Measurements on unstrained CuBS2 (I-42d) find a band gap of 3.61 eV (powder, UV-Vis diffuse reflectance).
Q: What does WC give for chalcopyrite CuBS$_{2}$ (+3% biaxial strain in the (110) plane, other dimensions held)?
A: The theoretical E$_{g}$ is 1.96 eV.

Task: estimate the HISS+SOC result for orthorhombic Cd$_{2}$TiSe$_{2}$S$_{2}$ in Fmm2.
Answer: theoretical E$_{g}$ 2.52 eV

Task: estimate the MGGAC result for hexagonal ScBr$_{2}$I in P6$_{3}$/mmc.
Answer: theoretical E$_{g}$ 0.00 eV

When Nb3Ir (Pm-3n) is measured, the band gap is 0 eV (A15, a metal, no gap).
Q: What does WC give for cubic Nb$_{3}$Ir in Pm$\bar{3}$n?
A: The theoretical E$_{g}$ is 0.00 eV.